At the GGA-PBE level, a (010)-oriented surface of RhIrO<sub>4</sub> (space group Cmmm, orthorhombic) (12.7 Å slab) (remark: doubtful: it includes the strain energy of another functional's geometry) shows a surface energy γ of 1.09 J m⁻².

At the DFT-LDA level, a film with its surfaces parallel to the (100) planes of TaW (~10 Å thick, outermost Ta replaced by Mo) shows an electron work function of 4.29 eV.

At the GGA-PBE level, a (110)-oriented surface of rocksalt LuSe (4.0 Å slab) shows a surface energy γ of 0.83 J m⁻².

At the PET-OMat-S (machine-learned potential) level, Ni<sub>3</sub>Sn<sub>2</sub>Bi<sub>2</sub> (space group C2/m, monoclinic) shows a formation energy from the elements of -0.07 eV per atom.

According to GGA-PBE, a (100)-oriented surface of TaNbN (space group P4/nmm, tetragonal) (4.7 Å slab) has a surface energy γ of 2.41 J m⁻².

According to GGA-PBEsol, CuGaPCl (space group I2<sub>1</sub>2<sub>1</sub>2<sub>1</sub>, orthorhombic) has a formation energy from the elements of -0.32 eV per atom.

At the HSE level, Cd<sub>3</sub>Se<sub>2</sub>Te (space group P3m1, trigonal) shows a computed widest band gap in the vicinity of the Fermi level of 0.976 eV and a computed ε(lowest unoccupied) − ε(highest occupied) of 0.976 eV.

According to PW91, SrCaScVO<sub>6</sub> (space group I-4, tetragonal) has a formation energy from the elements of -3.14 eV per atom.

According to SCAN, B1 MgSe has a computed E<sub>g</sub> of 2.42 eV. In the lab, MgSe (zinc blende, F-43m) shows a band gap of 4.05 eV (300 K).

At the PET-OMat-S (machine-learned potential) level, In<sub>2</sub>AsSb (space group Cm, monoclinic) shows an atomic volume of 26.4 Å³ per atom.

According to rev-vdW-DF2, a two-dimensional (2D) nanosheet of Hf<sub>3</sub>S<sub>4</sub>Se<sub>2</sub> (space group C2/m, monoclinic) (N = 2 layers) has a computed E<sub>g</sub> of 0.81 eV.

According to r²SCAN, a (010)-oriented surface of W<sub>3</sub>MoSi<sub>8</sub> (space group Immm, orthorhombic) (7.9 Å slab) has an electron work function of 4.63 eV.

At the GGA-PBEsol level, Hg substituting for Na in NaLiNb2O6 (space group R3) (1 in 4) shows an a-axis length of 5.385 Å, a c of 13.85 Å, an average of the 6 shortest interatomic distances from the doping site of 2.600 Å and an atomic volume change ΔΩ/Ω<sub>0</sub> of 1.907 %.

At the PBE+D3(BJ) level, a sheet of 4Hb-TaSe2 (space group P63/mmc) (4 layers) (remark: doubtful) shows a cleaving energy of 0.63 J m⁻².

According to DFT-LDA, Au replacing Cd in CdCr<sub>2</sub>Se<sub>4</sub> (space group I4<sub>1</sub>/amd, tetragonal) (substituted fraction x = 1/4) has a net spin magnetization integrated over the cell of 23.08 μB and a maximum site-projected spin moment of 3.146 μB.

At the AM05 level, the (001) surface of CdO (space group Fm-3m) (7.1 Å film) (remark: doubtful) shows a density of electronic states g(E) within roughly 0.2 eV on either side of the Fermi level of 0.063 states/eV per atom.

At the PET-OMat-S (machine-learned potential) level, the neutral Se vacancy (site 3 of 3) in Al<sub>2</sub>Se<sub>3</sub> (space group Cc, monoclinic) (in the selenium-rich limit, using a cell of 30 atoms) shows a formation energy of 2.30 eV.

According to GGA-PBE, a (001)-oriented surface of MgCuAs (space group P4/nmm, tetragonal) (6.3 Å slab) (remark: doubtful) has a density of electronic states g(E) within roughly 0.2 eV on either side of the Fermi level of 0.064 states/eV per atom.

At the PBEsol+D3 level, the (111) surface of α-Sn (space group Fd-3m) (15.1 Å film, hydrogen-capped) (remark: doubtful) shows an electron work function of 4.36 eV.

According to DFT-LDA, BaMnGe (space group P4/nmm) (remark: doubtful: this method may have relaxed the cell to another structure than the given one) has an a-axis length of 3.945 Å, a c of 10.00 Å, a calculated density of 5.651 g cm⁻³, an average nearest-neighbour interatomic distance of 2.676 Å and a shortest interatomic contact of 2.383 Å. In the lab, it shows a = 4.521, c = 7.906 Å (diffraction).

At the PBE+D3(BJ) level, Mg2SnBr6 (space group C2/m) shows a lowest optical-branch frequency at the BZ center (negative for an imaginary mode) of 29.09 cm^-1.

According to GGA-PBEsol, a (11-20)-oriented surface of RuNi (space group R-3m, rhombohedral) (5.2 Å slab) has a density of electronic states g(E) within roughly 0.2 eV on either side of the Fermi level of 2.043 states/eV per atom.

According to PET-OMat-S (machine-learned potential), LiFe<sub>6</sub>Si<sub>3</sub>Ge (space group R3m, rhombohedral) has an atomic volume of 12.1 Å³ per atom.

At the SevenNet-0 (machine-learned potential) level, neutral vanadium on the Ga site in GaVC2 (space group R3m) (pure-element reservoirs, 28-atom supercell) shows a formation energy of -1.58 eV.

According to DFT-LDA, a (110)-oriented surface of CoNiGeSi (space group Pmm2, orthorhombic) (8.9 Å slab) has a density of electronic states g(E) within roughly 0.2 eV on either side of the Fermi level of 0.615 states/eV per atom.

According to MACE-MPA-0+D3(BJ) (machine-learned potential), a (11-20)-oriented surface of InGaZnO<sub>4</sub> (space group R3m, rhombohedral) (5.0 Å slab) has a surface energy γ of 1.37 J m⁻².

At the r2SCAN+rVV10 level, a (11-20)-oriented surface of AlBN<sub>2</sub> (space group P3m1, trigonal) (10.0 Å slab) (remark: doubtful: it includes the strain energy of another functional's geometry) shows a surface energy γ of 1.30 J m⁻².

At the GGA-PBE level, a (110)-oriented surface of Si<sub>2</sub>SnGe (space group P4/mmm, tetragonal) (8.2 Å slab) (remark: doubtful) shows a density of electronic states g(E) within roughly 0.2 eV on either side of the Fermi level of 0.538 states/eV per atom.

At the GGA-PBEsol level, LaScO<sub>3</sub> (space group R-3c, rhombohedral) shows an orientationally averaged electronic relative permittivity ε<sub>r</sub>,∞ of 5.120.

At the GGA-PBE level, Se replacing S (next to 3 Cd and 1 Hg) in CdHgS<sub>2</sub> (space group R3m, rhombohedral) (substituted fraction x = 1/14) shows a computed ε(lowest unoccupied) − ε(highest occupied) of 0.088 eV.

At the GGA-PBEsol level, AuSbTe<sub>2</sub> (space group R3m, rhombohedral) (remark: without LO-TO splitting) shows a highest optical phonon frequency at Γ of 137 cm^-1.

At the r2SCAN+D3(BJ) level, a sheet of PdTa2Se5 (space group Cmcm) (1 layer) shows a density of electronic states g(E) within roughly 0.2 eV on either side of the Fermi level of 0.161 states/eV per atom.